Simulation summary

MgSr2BaGe2O8 (space group P-3m1), biaxially strained by -3% in the (0001) plane / GLLB-SC (remark: doubtful) / hole mass (harmonic mean over directions): 1.708 m_e
GaIn4Sb5 (space group Cm), (001) biaxial strain, ε∥ = +2.4%, ε⊥ = 0 / SevenNet-l3i5 (machine-learned potential) / energy relative to the unstrained cell: 9.732 meV/atom / mean in-plane stress, positive in tension: 1.766 GPa
Co3Ag (space group Pmmm), -1.5% biaxial strain in the (001) plane / EAM (force field) / energy relative to the unstrained cell: 3.294 meV/atom / mean in-plane stress, positive in tension: -2.713 GPa
SnSi4Ge5 (space group I-4m2), -1% axial strain in the [110] direction / GFN1-xTB (tight binding) / energy relative to the unstrained cell: 0.528 meV/atom / uniaxial stress, positive in tension: -0.698 GPa
V3Ge (space group Pm-3m) / DFT (PBE) / density of states within about 0.2 eV of the Fermi level: 1.165 states/eV per atom
Si4GeC3 (space group P-43m), +2% uniaxial strain along [111] / DFT (PBE) / volume: 13.0 Å³/atom
Pt2Li (space group Fd-3m) / PET-OMAD-S (machine-learned potential) / lowest optical phonon at the zone centre (negative if imaginary): 37.36 cm⁻¹
Mo4SSe6Te (space group Pm), +4.5% uniaxial strain along [010] / PBE+D3(BJ) / longest distance from S to its first shell of neighbours: 2.437 Å / mean transverse strain: -0.897 %
In4NPAs2 (space group I-4) / LAK / theoretical band gap: 0.27 eV
WNbC (space group P3m1) / PET-OMAD-S (machine-learned potential) / energy of formation: -0.33 eV/atom
Mg7SeTe6 (space group R-3m), biaxially strained by -1.2% in the (0001) plane / PBEsol+D3(BJ) / theoretical smallest direct gap: 1.052 eV
GeSiO4 (space group I41md), +0.5% uniaxial strain along [110] / DFT (PBEsol) / mean electron mass: 0.34 m_e
Hf2ZrTiO8 (space group Pm), -3% biaxial strain in the (001) plane / DFT (PBEsol) / volume: 10.8 Å³/atom
L12 GaPt3 (space group Pm-3m) / PBE+rVV10L / volume: 15.1 Å³/atom; vs experiment: GaPt3 (P4/mbm): volume = 14.76 Å³/atom (diffraction)
Mg2HfGeO6 (space group R3), at 4 GPa / DFT (r2SCAN) / theoretical band gap: 5.19 eV
ZnCuS2 (space group P3m1), (0001) biaxial strain, ε∥ = +3%, ε⊥ = 0 / DFT (PBEsol) / theoretical band gap: 0.00 eV